First-principles data

Compound; Symmetry; System; Functional; Result; experimental value
Mg8Hg3SnTe12; Cm; -; HSEsol; theoretical band gap 0.84 eV; -
Sr₃Bi₂O; Cmcm; -; r²SCAN+rVV10; enthalpy of formation -1.66 eV atom⁻¹; -
K₂MgGeTe₄; I-42m; -; r²SCAN+rVV10; "mass per unit volume 4.37 g/cm3; E_compound − E_competing phases -28 meV/atom; cohesive energy (E_coh) 3.07 eV atom⁻¹"; -
Ca₇Pb₂Ge₇F₄₈; P1; -; DFT-r2SCAN; atomic volume 14.6 Å³ per atom; -
ZrGe7O16; P2; (110) surface; DFT-r2SCAN; surface energy γ 0.84 J/m²; -
ScCo2; Fd-3m; -; DFT-r2SCAN; "highest magnetic moment on any atom 1.53 μ_B; μ_0M 0.60 T; spin polarization ratio at the Fermi energy (absolute value) 61 %; energetic preference for ferromagnetism over the lowest-lying alternative ordering 72 meV per magnetic atom"; -
MgNi₄O₈; R-3m; -; r²SCAN+U; B_0 118 GPa; -
rock-salt barium oxide; -; -; G0W0 with the Bethe-Salpeter equation (from r²SCAN); "theoretical G0W0+BSE optical gap 3.51 eV; lowest direct excitonic transition energy from G₀W₀ and the Bethe–Salpeter equation 3.51 eV; theoretical binding energy of the exciton associated with the optical gap 0.34 eV"; band gap = 3.98 eV (NaCl structure, 2 K, direct, at X)
MoTeO₆; P-1; -; DFT-HSE06; theoretical minimum vertical gap between the valence and conduction bands 3.15 eV; -
RhZnAl₂; P6₃mc; -; DFT-r2SCAN; atomic volume 15.0 Å³ per atom; -
CsAl₂SbTe₂; P-4m2; -; DFT-HSE06; "theoretical minimum vertical gap between the valence and conduction bands 1.74 eV; bandgap calculated with spin–orbit coupling (SOC) 1.52 eV"; -
tantalum pentoxide (Ta₂O₅); C2/c; -; DFT-HSE06; theoretical minimum vertical gap between the valence and conduction bands 4.76 eV; Ta2O5 (Amm2): band gap = 4.0 eV (powder, diffuse reflectance)
spinel sodium tungstate; -; -; DFT-r2SCAN; "surface energy weighted by Wulff facet area fractions 0.58 J/m²; flatness of the Wulff construction 1; elongation of the equilibrium crystal shape 1; particle sphericity from the Wulff construction 0.91; E_form (5 nm NP) -2.276 eV atom⁻¹"; -
Sc₃Pd₂Pt₆Sn₄; R-3m; (0001) face; DFT-r2SCAN; surface energy γ 1.07 J/m²; -
W₂Ge; P4/nmm; -; rev-vdW-DF2; "mass per unit volume 15.68 g/cm3; E_compound − E_competing phases 50 meV/atom; total density of states (TDOS) at E_F 0.23 per eV per atom"; -
Ca₈Gd₁₅AuO₃₂; R-3m; -; DFT-HSE06; enthalpy of formation -3.15 eV atom⁻¹; -